Computed values

According to LDA, bismuth manganese iron oxide (Bi2MnFeO6) [R3, no. 146] (+1.5% (0001) biaxial strain) has a density of electronic states g(E) within roughly 0.2 eV on either side of the Fermi level of 0.413 states/eV per atom, a spin polarisation in the vicinity of the Fermi level of -97.76 % and a maximum local spin moment of 3.494 μ_B.
According to PBEsol, the Mg-Pd-Zn compound Mg2PdZn [P4/mmm, no. 123] (-2% uniaxial deformation along [110]) has a density of electronic states g(E) within roughly 0.2 eV on either side of the Fermi level of 0.313 states/eV per atom and an applied uniaxial stress (σ > 0 for tension) of -2.252 GPa.
According to LDA, fluorite-type Al2Cu [Fm-3m, no. 225] (ε_biax = -3% in the (001) plane, all other strains zero) has a density of electronic states g(E) within roughly 0.2 eV on either side of the Fermi level of 0.270 states/eV per atom, an average electron speed at the Fermi level of 11.31 10⁵ m/s, a strain energy of 22.06 meV per atom and a mean in-plane stress (negative in compression) of -8.401 GPa.
At the PBE level, zirconium molybdenum sulfide (ZrMoS5) [I4mm, no. 107] shows a density of electronic states g(E) within roughly 0.2 eV on either side of the Fermi level of 0.513 states/eV per atom.
According to WC, SrAgSi3 [I4mm] has a density of electronic states g(E) within roughly 0.2 eV on either side of the Fermi level of 0.234 states/eV per atom.
According to LDA, ZrTiNbN3 [I4mm] (+0.5% biaxial strain in the (001) plane) has a density of electronic states g(E) within roughly 0.2 eV on either side of the Fermi level of 0.440 states/eV per atom.
According to r2SCAN, NbO2 [I41/amd] (-1% biaxial strain in the (110) plane) has a density of electronic states g(E) within roughly 0.2 eV on either side of the Fermi level of 0.233 states/eV per atom, a strain energy of 2.295 meV per atom and a mean in-plane stress (negative in compression) of -2.829 GPa.
At the r2SCAN level, the Fe-Co-Ni compound FeCo4Ni [P3m1, no. 156] shows a density of electronic states g(E) within roughly 0.2 eV on either side of the Fermi level of 0.645 states/eV per atom, a spin polarisation in the vicinity of the Fermi level of -60.66 % and a maximum local spin moment of 2.703 μ_B.
At the PBE level, L10 iron platinum shows a density of electronic states g(E) within roughly 0.2 eV on either side of the Fermi level of 0.618 states/eV per atom, a spin polarisation in the vicinity of the Fermi level of -36.55 % and a maximum local spin moment of 2.832 μ_B. As measured, FePt (P4/mmm) has an ordered moment of 2.8 μB (for Fe, by neutron diffraction, on a bulk sample).
According to LDA, LaNiSnH2 [P63/mmc] (+3% uniaxial strain along [0001], other dimensions held) has a density of electronic states g(E) within roughly 0.2 eV on either side of the Fermi level of 0.393 states/eV per atom.
At the LDA level, cadmium chromium telluride (CdCrTe2) [R3m, no. 160] shows a density of electronic states g(E) within roughly 0.2 eV on either side of the Fermi level of 0.501 states/eV per atom, an average electron speed at the Fermi level of 3.512 10⁵ m/s, a spin polarisation in the vicinity of the Fermi level of 100 % and a maximum local spin moment of 3.559 μ_B.
According to MS2, scandium tantalum lead germanide (ScTaPb2Ge2) [C2, no. 5] has a density of electronic states g(E) within roughly 0.2 eV on either side of the Fermi level of 0.446 states/eV per atom.
At the LDA level, A15 Ta3Au [Pm-3n] (+1.5% biaxial strain in the (001) plane) shows a density of electronic states g(E) within roughly 0.2 eV on either side of the Fermi level of 1.371 states/eV per atom, a strain energy of 11.84 meV per atom and a mean in-plane stress (negative in compression) of 7.193 GPa.
At the revPBE level, zirconium titanium vanadium silicide (ZrTi2VSi4) [Pmmm, no. 47] (at 12 GPa) shows a density of electronic states g(E) within roughly 0.2 eV on either side of the Fermi level of 0.575 states/eV per atom.
At the rev-vdW-DF2 level, CuGeSb2Te5 [P3m1, no. 156] shows a density of electronic states g(E) within roughly 0.2 eV on either side of the Fermi level of 0.466 states/eV per atom.
According to PBEsol, copper indium tin oxide (CuIn2SnO6) [P-6m2, no. 187] (+0.5% (0001) biaxial strain) has a density of electronic states g(E) within roughly 0.2 eV on either side of the Fermi level of 0.244 states/eV per atom, a spin polarisation in the vicinity of the Fermi level of 64.04 %, a maximum local spin moment of 0.532 μ_B, a strain energy of 0.365 meV per atom and a mean in-plane stress (negative in compression) of 1.227 GPa.
At the LAK level, Pd6Ge2Si [P-62m] shows a density of electronic states g(E) within roughly 0.2 eV on either side of the Fermi level of 0.243 states/eV per atom.
According to PBEsol, CrNbCSi [R3m, no. 160] (at 3 GPa) has a density of electronic states g(E) within roughly 0.2 eV on either side of the Fermi level of 0.937 states/eV per atom, an average electron speed at the Fermi level of 2.620 10⁵ m/s, a spin polarisation in the vicinity of the Fermi level of -6.94 % and a maximum local spin moment of 0.188 μ_B.
According to LDA, 3R-tantalum disulfide has a density of electronic states g(E) within roughly 0.2 eV on either side of the Fermi level of 0.728 states/eV per atom and an average electron speed at the Fermi level of 2.873 10⁵ m/s.
At the PBE level, hafnium vanadium oxide (HfVO4) [Cmmm, no. 65] shows a density of electronic states g(E) within roughly 0.2 eV on either side of the Fermi level of 0.537 states/eV per atom, a spin polarisation in the vicinity of the Fermi level of 100 % and a maximum local spin moment of 1.004 μ_B.
According to WC, an atomically thin sheet of chromium antimony trisulfide (CrSbS3) (strained -1.2% along both in-plane axes) has a density of electronic states g(E) within roughly 0.2 eV on either side of the Fermi level of 0.395 states/eV per atom, a spin polarisation in the vicinity of the Fermi level of 93.67 %, a maximum local spin moment of 3.124 μ_B, a strain energy of 1.382 meV per atom and a mean in-plane stress (σxx + σyy)/2 (negative in compression) of -0.857 N/m.
At the PBE level, scandium vanadium hydride (ScVH2) [Pmmm, no. 47] shows a density of electronic states g(E) within roughly 0.2 eV on either side of the Fermi level of 0.552 states/eV per atom and an average electron speed at the Fermi level of 2.584 10⁵ m/s.
At the PBEsol level, Pd2SiGe [Pmc2_1, no. 26] shows a density of electronic states g(E) within roughly 0.2 eV on either side of the Fermi level of 0.250 states/eV per atom.
At the PBE level, TiCoSi [P-62m] shows a density of electronic states g(E) within roughly 0.2 eV on either side of the Fermi level of 0.714 states/eV per atom.